Computed values

Within r²SCAN, InMgScSn (Pmmm) (remark: metallic, and in good metals electrons carry most of the heat) is found to have a K/G of 2.19, a speed of sound (longitudinal) of 4.24 km s⁻¹, a transverse sound velocity of 2.26 km s⁻¹, a Debye sound velocity v_D of 2.52 km s⁻¹, a θ_D of 267 K and a minimum lattice thermal conductivity of 0.62 W/m·K.
La3Ni2Cu9 (Immm) was studied in r²SCAN (remark: metallic, and in good metals electrons carry most of the heat), where its K/G equals 2.91, its speed of sound (longitudinal) equals 4.10 km s⁻¹, its transverse sound velocity equals 1.99 km s⁻¹, its Debye sound velocity v_D equals 2.24 km s⁻¹, its θ_D equals 262 K and its minimum lattice thermal conductivity equals 0.69 W/m·K.
titanium(III) chloride (P31) was studied in r2SCAN+U+rVV10, where its K/G equals 1.73, its speed of sound (longitudinal) equals 3.48 km s⁻¹, its transverse sound velocity equals 1.99 km s⁻¹, its Debye sound velocity v_D equals 2.21 km s⁻¹, its θ_D equals 228 K and its minimum lattice thermal conductivity equals 0.50 W/m·K.
Within r²SCAN, Ga2O9Y4 (P21/c) is found to have a K/G of 1.88, a speed of sound (longitudinal) of 6.44 km s⁻¹, a transverse sound velocity of 3.59 km s⁻¹, a Debye sound velocity v_D of 4.00 km s⁻¹, a θ_D of 495 K and a minimum lattice thermal conductivity of 1.3 W/m·K.
ordered Mo3Ge0.75Si0.25 (Pmmm) was studied in r²SCAN (remark: metallic, and in good metals electrons carry most of the heat), where its K/G equals 1.95, its speed of sound (longitudinal) equals 6.66 km s⁻¹, its transverse sound velocity equals 3.68 km s⁻¹, its Debye sound velocity v_D equals 4.10 km s⁻¹, its θ_D equals 495 K and its minimum lattice thermal conductivity equals 1.3 W/m·K.
Within r2SCAN+rVV10, P4S3 (Pnma) is found to have a K/G of 1.77, a speed of sound (longitudinal) of 2.95 km s⁻¹, a transverse sound velocity of 1.68 km s⁻¹, a Debye sound velocity v_D of 1.86 km s⁻¹, a θ_D of 191 K and a minimum lattice thermal conductivity of 0.42 W/m·K.
Within r²SCAN, ordered BeGeAs0.5P1.5 (C2) is found to have a K/G of 1.29, a speed of sound (longitudinal) of 6.82 km s⁻¹, a transverse sound velocity of 4.21 km s⁻¹, a Debye sound velocity v_D of 4.65 km s⁻¹, a θ_D of 528 K and a minimum lattice thermal conductivity of 1.2 W/m·K.
Within r²SCAN, filled skutterudite LaOs4P12 (Im-3) (remark: metallic, and in good metals electrons carry most of the heat) is found to have a K/G of 1.55, a speed of sound (longitudinal) of 6.62 km s⁻¹, a transverse sound velocity of 3.90 km s⁻¹, a Debye sound velocity v_D of 4.33 km s⁻¹, a θ_D of 514 K and a minimum lattice thermal conductivity of 1.3 W/m·K. Measurements on LaOs4P12 (Im-3) find a Debye temperature of 482 K (polycrystal, calorimetric, relaxation calorimetry).
Within r²SCAN, Au4Cu2Zn3 (C2/m) (remark: metallic, and in good metals electrons carry most of the heat) is found to have a K/G of 5.10, a speed of sound (longitudinal) of 3.57 km s⁻¹, a transverse sound velocity of 1.41 km s⁻¹, a Debye sound velocity v_D of 1.60 km s⁻¹, a θ_D of 193 K and a minimum lattice thermal conductivity of 0.58 W/m·K.
Ga3O3(AsO4) (R3m) was studied in r²SCAN, where its K/G equals 2.42, its speed of sound (longitudinal) equals 6.93 km s⁻¹, its transverse sound velocity equals 3.58 km s⁻¹, its Debye sound velocity v_D equals 4.00 km s⁻¹, its θ_D equals 527 K and its minimum lattice thermal conductivity equals 1.5 W/m·K.
Na3GaS3 (P21/c) was studied in r²SCAN, where its K/G equals 2.54, its speed of sound (longitudinal) equals 4.16 km s⁻¹, its transverse sound velocity equals 2.12 km s⁻¹, its Debye sound velocity v_D equals 2.37 km s⁻¹, its θ_D equals 250 K and its minimum lattice thermal conductivity equals 0.59 W/m·K.
Within r²SCAN, B4MnVW2 (Pmm2) (remark: metallic, and in good metals electrons carry most of the heat) is found to have a K/G of 1.40, a speed of sound (longitudinal) of 7.26 km s⁻¹, a transverse sound velocity of 4.39 km s⁻¹, a Debye sound velocity v_D of 4.85 km s⁻¹, a θ_D of 679 K and a minimum lattice thermal conductivity of 2.0 W/m·K.
Within r²SCAN, NbPd8Al2 (C2/m) (remark: metallic, and in good metals electrons carry most of the heat) is found to have a K/G of 3.14, a speed of sound (longitudinal) of 5.05 km s⁻¹, a transverse sound velocity of 2.39 km s⁻¹, a Debye sound velocity v_D of 2.68 km s⁻¹, a θ_D of 325 K and a minimum lattice thermal conductivity of 0.90 W/m·K.
Within r2SCAN+rVV10, MnSbS2Cl (Pnma) is found to have a K/G of 1.66, a speed of sound (longitudinal) of 4.30 km s⁻¹, a transverse sound velocity of 2.48 km s⁻¹, a Debye sound velocity v_D of 2.75 km s⁻¹, a θ_D of 294 K and a minimum lattice thermal conductivity of 0.66 W/m·K.
Within r2SCAN+rVV10, ordered Cs0.4Li0.6I (C2/m) is found to have a K/G of 1.99, a speed of sound (longitudinal) of 2.42 km s⁻¹, a transverse sound velocity of 1.33 km s⁻¹, a Debye sound velocity v_D of 1.48 km s⁻¹, a θ_D of 131 K and a minimum lattice thermal conductivity of 0.25 W/m·K.
Within r²SCAN, Co8Ni (I4/mmm) (remark: metallic, and in good metals electrons carry most of the heat) is found to have a K/G of 1.98, a speed of sound (longitudinal) of 6.15 km s⁻¹, a transverse sound velocity of 3.38 km s⁻¹, a Debye sound velocity v_D of 3.77 km s⁻¹, a θ_D of 507 K and a minimum lattice thermal conductivity of 1.5 W/m·K.